DFT results

Compound  Symmetry  System  Theory  Result  measured
NiAu2Sn2  P-6m2  -  HSE12  computed band-gap energy 0.0 eV  -
Mg2PbSiPAs3  P1  -  DFT (PBEsol)  V/N 25 Å³/atom  -
Fr2CuAgTiS4  C222  -  DFT (PBEsol)  directional harmonic mean hole mass ⟨1/mh*⟩⁻¹ 0.938 m_0; Voigt–Reuss–Hill shear modulus 20.22 GPa; polycrystalline Young's modulus (Hill) 50.38 GPa; Poisson's ratio from the Hill-averaged bulk and shear moduli 0.246; longitudinal acoustic velocity (polycrystalline average) 3.264 km/s  -
NaAgCdSiO4  I-4  -  HSE06 hybrid DFT  computed direct gap Eg,dir 2.879 eV  -
fluorite-type CoSi2  Fm-3m  +1% biaxial strain in the (110) plane  r2SCAN+rVV10  V/N 13 Å³/atom  unstrained CoSi2 (Fm-3m): volume 12.87 Å³/atom (diffraction)
SrLa2O2F4  I4/mmm  -  SevenNet-0+D3(BJ) (machine-learned potential)  formation energy per atom -3.8 eV per atom  -
WFe4  Fmmm  -  PBEsol+DMFT  maximum long-time d-shell magnetic moment in the paramagnetic phase 2.010 Bohr magnetons; largest instantaneous d-shell magnetic moment 2.474 Bohr magnetons  -
Cd2SnSeS3  Cm  -  r2SCAN meta-GGA  average bond length from Se to its 3 closest atoms 2.614 Å; average bond length from S to its 3 closest atoms 2.505 Å  -